First-principles data

Al2GaB2As5 in #160, on the lattice of InAl2B2As5
functional: SCAN
calculated Eg (direct): 0.437 eV

Co3Pt2 intermetallic in #164, +0.75% biaxial strain in the (0001) plane
functional: AM05
net magnetization: 1.09 μB/atom

CTe2 in #136
functional: rev-vdW-DF2
average electron effective mass: 0.61 mₑ

CO2 in #136, at 4 GPa
functional: r2SCAN+D3(BJ)
elastic stiffness constant C33: 48.60 GPa
elastic stiffness constant C44: 19.66 GPa
Poisson's ratio from the Hill-averaged bulk and shear moduli: 0.349
experiment: CO2 (Pa-3) at ambient pressure: Poisson's ratio = 0.26 (80 K)